Compound  Symmetry  Case  Functional  Remark  Result  expt.
cubic AuTiZn$_2$  #225  -  SCAN+rVV10  -  average volume per atom 14.6 Å3/atom  -
Ta4Nb3W  P4/mmm  -  DFT (r2SCAN)  -  basal-plane resistivity due to electron-phonon scattering at 300 K 15.17 micro-ohm cm; ρ$_{ph}$(300 K) along c 23.39 micro-ohm cm; total EPC strength λ 0.958; electronic mean free path ℓ at 300 K 3.403 nm  -
trigonal NbS$_8$Sn$_3$  #164  pressure: 2 GPa  DFT (LDA)  -  average volume per atom 20.2 Å3/atom  -
hexagonal Ag$_2$Rb$_2$SeTe  #187  -2% (10$\bar{1}$0) biaxial strain  hybrid DFT (HSE06)  without LO-TO splitting  top zone-centre optical mode 160 1/cm  -
hexagonal diamond (carbon)  -  -  DFT (PBEsol)  -  elastic modulus C$_{44}$ 461.9 GPa; highest zone-center phonon frequency of the computed cell 1311 1/cm; Hill-averaged Poisson ratio 0.076; longitudinal acoustic velocity (polycrystalline average) 18.12 km s⁻¹; polycrystalline shear wave velocity 12.28 km s⁻¹; Debye temperature (elastic) 2240 K  C (Fd-3m): transverse speed of sound = 12.35 km/s (295 K, Voigt-Reuss-Hill average of measured elastic constants); C (diamond, Fd-3m): Poisson's ratio = 0.07 (indenter), longitudinal speed of sound = 18000 m/s, or 18 km/s, Debye temperature = 1840 K (calorimetric, specific heat)
orthorhombic boron nitride  #42  -  RPA@r2SCAN  -  E$_f$ -1.30 eV per atom  BN (hexagonal, P63/mmc): formation enthalpy = -60.7 kcal/mol, or -1.32 eV/atom (298 K, combustion calorimetry)
orthorhombic Ga$_2$MgN$_4$Si  #25  -  DFT (PBEsol)  -  average volume per atom 11.1 Å3/atom  -
LaZn2GaGe  Imm2  -  PET-MAD-S 1.6 (machine-learned potential)  -  lowest zone-center optical phonon frequency (negative if imaginary) 40.10 1/cm  -
ZnBeSi2As4  I-4  -  r2SCAN+rVV10  -  harmonic average of the effective mass of holes over crystal directions 0.223 m0  -
orthorhombic InIr$_2$Y$_2$  #71  -3% (100) biaxial strain  DFT (PBEsol)  -  DOS within ~0.2 eV of E$_F$ 0.679 states/eV per atom; ΔE vs. the undeformed cell 20.99 meV per atom; mean in-plane normal stress in the tension-positive convention -5.639 GPa  -
orthorhombic Hg$_2$InKSe$_4$  #23  -  hybrid DFT (HSE06)  -  calculated smallest direct gap 2.400 eV  -
rhombohedral HSbSr  #160  -  PBEsol+D3  -  lowest zone-center optical phonon frequency (negative if imaginary) 109.0 1/cm  -
hexagonal Ir$_2$Sc$_3$Sn$_3$  #189  -  DFT (PBEsol)  -  lowest zone-center optical phonon frequency (negative if imaginary) 84.77 1/cm; basal-plane resistivity due to electron-phonon scattering at 300 K 29.66 micro-ohm cm; ρ$_{ph}$(300 K) along c 12.77 micro-ohm cm; total EPC strength λ 0.254; electronic mean free path ℓ at 300 K 10.78 nm  -
orthorhombic K$_2$O$_2$Pd  #36  -  DFT (PBEsol)  -  polycrystalline shear wave velocity 2.079 km s⁻¹; Debye temperature (elastic) 274.8 K  -
orthorhombic S$_2$SeZn$_3$  #31  -  DFT (r2SCAN)  -  lowest zone-center optical phonon frequency (negative if imaginary) 53.80 1/cm; lattice thermal conductivity at 300 K, averaged over x, y and z 15.79 W/m-K; orientation-averaged phonon thermal conductivity at 300 K for isotopically pure material 16.51 W/m-K  -
PtPd2Li  P4/mmm  -  HSEsol  -  Debye temperature (elastic) 299.4 K  -
rhombohedral BaPdSrZn  #160  -  DFT (PBEsol)  -  DOS within ~0.2 eV of E$_F$ 0.722 states/eV per atom; G$_{Hill}$ 8.68 GPa; Hill-averaged Young's modulus 22.96 GPa; elastic modulus C$_{11}$ 48.93 GPa; elastic modulus C$_{12}$ 27.22 GPa; elastic modulus C$_{13}$ 9.71 GPa  -
rhombohedral CaPd$_2$Sn  #166  under uniaxial strain of +1.5% in the [1$\bar{1}$00] direction  hybrid DFT (HSE06)  -  calculated energy gap 0.00 eV  -
chalcopyrite AgSe$_2$Tl  #122  -1.5% (100) biaxial strain  DFT (PBEsol)  without LO-TO splitting  top zone-centre optical mode 179 1/cm  -
cubic RuTa$_3$  #225  -  rev-vdW-DF2  -  DOS within ~0.2 eV of E$_F$ 0.608 states/eV per atom; average electron speed at the Fermi level 5.068 10⁵ m/s; energy per atom referenced to the P4/mmm structure 59.86 meV per atom  -
Y2Co2Cu  Immm  -  DFT (PBEsol)  -  ρ 7.031 g/cm³; mean nearest-neighbour (NN) spacing 2.522 Å; cell parameter a 4.065 Å; length of lattice vector b 5.225 Å; c-axis length 7.988 Å; average distance from the Co site to its 10 nearest neighbors 2.720 Å  -
tetragonal SeTe$_7$Zn$_8$  #111  -  DFT (r2SCAN)  -  E$_f$ -0.59 eV per atom  -
Zr3TaC2N2  R-3m  -  DFT (PBEsol)  -  DOS within ~0.2 eV of E$_F$ 0.300 states/eV per atom; G$_{Hill}$ 186.6 GPa; Hill-averaged Young's modulus 457.4 GPa; elastic modulus C$_{11}$ 516.4 GPa; elastic modulus C$_{12}$ 137.6 GPa; elastic modulus C$_{13}$ 177.9 GPa  -
trigonal Ge$_2$Si$_3$Sn$_3$  #156  pressure: 2 GPa  OFR2  -  average volume per atom 24.8 Å3/atom  -
hexagonal C$_2$Nb$_4$SbSi  #187  -  DFT (PBEsol)  -  average volume per atom 14.6 Å3/atom  -
tetragonal La$_2$Ru$_4$Sn$_3$Zn  #115  -  hybrid DFT (HSE06)  doubtful: it includes the strain energy of another functional's geometry  E$_f$ -0.38 eV per atom  -
orthorhombic CuPt$_5$  #65  -  hybrid DFT (HSE06)  -  calculated energy gap 0.00 eV  -
orthorhombic AlV$_2$  #63  pressure: 9 GPa  hybrid DFT (HSE06)  -  lowest zone-center optical phonon frequency (negative if imaginary) -54.54 1/cm  -
tetragonal lithium thiogallate  #122  -  DFT (PBEsol)  -  average high-frequency dielectric constant 5.040; orientationally averaged refractive index in the long-wavelength limit 2.245; refractive index difference n$_e$ − n$_o$ 0.072  -
tetragonal AsZr$_2$  #139  -  MS-B86bl  -  average volume per atom 19.7 Å3/atom  -
trigonal Hg$_2$Mg$_2$Se$_3$Te  #156  +2% (0001) biaxial strain  DFT (r2SCAN)  -  calculated energy gap 0.38 eV  -
InAl4As4Sb  R3m  -  LAK  doubtful  electron band mass 0.37 m0  -